Simulation summary

- ordered CdSe0.4Te0.6 (space group R3m, #160): PBEsol theoretical Eg 0.17 eV; vs lab value: CdSe0.4Te0.6 (alloy): band gap 1.32 eV (minimum of gap versus composition)
- ordered CaSi0.5Ge0.5O3 (space group Pmc21, #26): GW (G₀W₀@r²SCAN) theoretical Eg 6.55 eV
- 4H-SiC (space group P63mc, #186): HSE06 theoretical Eg 3.17 eV; vs lab value: band gap 3.23 eV (4H, indirect)
- KAg3SnSe4 (space group P-43m): r²SCAN theoretical Eg 1.31 eV
- La2YGa (space group P4/mmm), on the lattice of La2YSn: HSE12+SOC theoretical Eg 0.00 eV
- ordered Mg0.75Zn0.25O (space group Imm2, #44): RS-DDH theoretical Eg 5.32 eV
- Ca2Sn3O8 (space group C2/m): PBEsol theoretical Eg 2.60 eV
- ZnLi7 (space group Fm-3m, #225): HSE06 theoretical Eg 0.00 eV
- half-Heusler IrTaGe: WC theoretical Eg 0.90 eV; vs lab value: band gap 1.64 eV (cubic half-Heusler (LiAlSi-type), ceramic, 300 K, UV-vis diffuse reflectance)
- Au3Al (space group P63/mmc): HSE06 theoretical Eg 0.00 eV
- In5Cu2Sr (space group C2/m, #12): HSE06 theoretical Eg 0.00 eV
- Ga2MgSe2Te2 (space group C2, #5): HSE06 theoretical Eg 2.34 eV
- BiPTe (space group C2/m), at 1 GPa: PBEsol+D3(BJ) theoretical Eg 0.00 eV
- ordered CsSnCl2.5I0.5 (space group Amm2, #38), -2% biaxial strain in the (001) plane: revTPSS theoretical Eg 1.40 eV
- TiHfV2N4 (space group P3m1): optB88-vdW theoretical Eg 0.00 eV
- MgSr2N6C6O6 (space group R-3, #148): HISS theoretical Eg 6.53 eV
- MgB2GeN4 (space group I-42m, #121), +1.2% uniaxial strain along [100]: HISS theoretical Eg 5.19 eV
- ZrTaN (space group P4/nmm, #129), on the lattice of TaMoN: PBEsol theoretical Eg 0.00 eV
- ordered Mg0.5Cd0.5Se0.5Te0.5 (space group R3m, #160): BEEF-vdW theoretical Eg 0.96 eV
- orthorhombic perovskite YLaO3: DD-r²SCANH theoretical Eg 7.30 eV
- Ba2Cu3S5 (space group Cmmm), +3% biaxial strain in the (001) plane, other dimensions held: WC theoretical Eg 0.00 eV
- FeMn2Si (space group Pmmm, #47): PBEsol+DMFT theoretical Eg 0.00 eV
- YKFr2I6 (space group Fm-3m, #225), on the lattice of Fr2KYBr6: HSE06 theoretical Eg 4.13 eV
- Cu2GaAsSe4 (space group I-42m): HSE06 theoretical Eg 0.50 eV
- K2TeBr4 (space group I4/mmm, #139): RS-DDH theoretical Eg 3.71 eV
- NbNaSe2 (space group P63/mmc, #194): GLLB-SC theoretical Eg 1.13 eV
- TaAg2Cu3 (space group P4mm): optB88-vdW theoretical Eg 0.00 eV
- ZnSiN2 (space group R-3m, #166), +1.5% uniaxial strain along [0001], other dimensions held: DD-r²SCANH theoretical Eg 3.94 eV
- BaSbAsO6 (space group P312, #149), at 4 GPa: TM theoretical Eg 3.49 eV
- Ti4Se5 (space group I4/m, #87): PBEsol theoretical Eg 0.00 eV
- Al3Ga2Ta (space group P-4m2, #115): LDA theoretical Eg 0.00 eV
- Cu2YMg (space group P63/mmc, #194): HSE06 theoretical Eg 0.00 eV